Q: What does DFT-LDA give for AlB$_3$N$_4$ (Imm2, orthorhombic)?
A: The volume per atom is 10 Å³/atom.

As measured, YbTe (Fm-3m) has a volume of 32.25 Å³/atom (diffraction).
Q: What does DFT (PBEsol) give for B1 ytterbium(II) telluride?
A: The volume per atom is 30 Å³/atom.

Q: What does MACE-MPA-0 (machine-learned potential) give for Sr2OsO2S2 (Imm2)?
A: The volume per atom is 19 Å³/atom.

Experiment gives LiNbO2 (P63/mmc) a volume of 9.66 Å³/atom (diffraction).
Q: What does SevenNet-l3i5 (machine-learned potential) give for lithium niobite (LiNbO$_2$) (P3m1, trigonal)?
A: The volume per atom is 11 Å³/atom.

Task: estimate the DFT-LDA result for HfSSe (P3m1).
Answer: volume per atom 22 Å³/atom

Q: What does PET-OMat-S (machine-learned potential) give for spinel cadmium indium selenide?
A: The volume per atom is 28 Å³/atom.

Task: estimate the DFT (r2SCAN) result for Al$_3$AsSb$_2$ (Imm2, orthorhombic).
Answer: volume per atom 27 Å³/atom

Task: estimate the PET-MAD-S 1.6 (machine-learned potential) result for Na2FI (R-3m).
Answer: volume per atom 22 Å³/atom

Q: What does DFT (r2SCAN) give for Ir$_2$O$_8$RuW (Cmmm, orthorhombic) (biaxial ε$_∥$ = -1%, (100) plane)?
A: The volume per atom is 11 Å³/atom.

Task: estimate the DFT (PBE) result for AlAs$_2$In (Pmn2$_1$, orthorhombic).
Answer: volume per atom 27 Å³/atom

Q: What does PET-OMat-S (machine-learned potential) give for FeCoB2 (Pmn21) (+0.75% biaxial strain in the (001) plane)?
A: The volume per atom is 8 Å³/atom.

Q: What does DFT (PBE) give for AlCoRuTa (P4mm, tetragonal)?
A: The volume per atom is 14 Å³/atom.

Task: estimate the DFT (PBE) result for C$_5$Hf$_4$Zr (R$\bar{3}$m, rhombohedral) (biaxial ε$_∥$ = -1%, (0001) plane).
Answer: volume per atom 12 Å³/atom

Task: estimate the rev-vdW-DF2 result for AsClInSc (R3m, rhombohedral).
Answer: volume per atom 29 Å³/atom

Q: What does PET-MAD-S 1.6 (machine-learned potential) give for lithium hexafluoroarsenate(V) (LiAsF$_6$) (R$\bar{3}$, rhombohedral) (biaxial ε$_∥$ = -1.6%, (0001) plane)?
A: The volume per atom is 11 Å³/atom.

Task: estimate the PET-OMat-S (machine-learned potential) result for Ag$_3$Mn (Cmmm, orthorhombic) (remark: not the ground state).
Answer: volume per atom 17 Å³/atom